DFT results

We ran PBE on Nd3CoGaS7 (space group P6_3) and found that its formation energy from the elements is -1.76 eV/atom.

When 1T-NbTe2 (space group P-3m1) ((0001) in-plane biaxial strain of +3%) is calculated with PBE+D3(BJ) (remark: without LO-TO splitting), the highest Γ-point phonon frequency is 247 cm-1. Experimentally, unstrained NbTe2 (monoclinic distorted 1T, C2/m) has a highest zone-centre phonon of 254.1 cm⁻¹ (Raman spectroscopy).

When CdSn3O4 (space group P4mm) is calculated with rev-vdW-DF2, the mean atomic volume is 18.0 Å^3/atom.

We ran PBE on ordered W0.5Mo0.5O3 (space group Amm2) (under +1.12% shear between [010] and [001]) and found that its strain energy is 0.206 meV per atom and its shear stress component is 0.398 GPa.